Within HSE06, zinc-blende BP (110) (F$\bar{4}$3m, No. 216) (9.5 Å film) is found to have an electron affinity (EA) of 4.82 eV.
Within PBE, NbWMo (100) (Fmm2, No. 42) (7.9 Å film) (remark: doubtful: it includes the strain energy of another functional's geometry) is found to have an E$_{surf}$ of 3.42 J/m2.
MgZnSe$_{2}$ (P4/mmm, No. 123) was studied in revPBE, where its average DOS within approximately ±0.4 eV of the Fermi level equals 0.082 states/eV per atom.
Pb$_{2}$STe (11$\bar{2}$0) (R$\bar{3}$m, No. 166) (4.4 Å film) was studied in WC, where its electron affinity (EA) equals 3.33 eV.
Within MACE-MPA-0 (machine-learned potential), Ni2Au (C2/m) (remark: without LO-TO splitting) is found to have an ω$_{max}$(Γ) of 234 1/cm.
N substituting for O (site 4 of 4) in ZnSiO3 (Imm2) (8.33% N) was studied in PBEsol, where its total spin magnetic moment of the cell equals 1 μB and its largest on-site spin moment equals 0.453 μB.
NaSnN (P6$_{3}$mc, No. 186) was studied in PBEsol, where its lattice constant a equals 3.321 Å, its c-axis length equals 10.88 Å, its density ρ equals 4.975 g cm⁻³, its ⟨d$_{NN}$⟩ equals 2.295 Å and its min. internuclear distance equals 2.199 Å. Measurements on NaSnN (P63mc) find a = 3.331, c = 10.892 Å (220 K, diffraction).
A sheet of Hf3Se5Te (Cm) (1 layer) was studied in PBE+D3(BJ), where its valence band maximum below the vacuum level equals 4.97 eV.
V$_\text{S}^{0}$ in Ga$_{2}$SeS (R3m, No. 160) (52-atom cell) was studied in PBE+D3(BJ), where its calculated largest spacing between adjacent energy levels near the Fermi level equals 0.730 eV and its calculated ε(lowest unoccupied) − ε(highest occupied) equals 0.730 eV.
Within PBEsol, B-type Sc$_{2}$O$_{3}$ (C2/m, No. 12) is found to have a density ρ of 4.200 g cm⁻³, a ⟨d$_{NN}$⟩ of 2.063 Å, a lattice constant a of 13.16 Å, a cell length b of 3.179 Å, a c-axis length of 7.959 Å and a β (conventional cell) of 100.6 degrees. As measured, Sc2O3 (C2/m) has a density of 4.163 g/cm³ (monoclinic).
Within HSE06, GeSiN$_{2}$O (001) (P2$_{1}$, No. 4) (19.2 Å film) is found to have a calculated lowest direct bandgap of 4.527 eV.
V$_\text{Br}^{0}$ in wurtzite LiBr (P6$_{3}$mc, No. 186) (36-atom cell) was studied in r²SCAN, where its total spin magnetic moment of the cell equals 0.999 μB and its largest on-site spin moment equals 0.007 μB.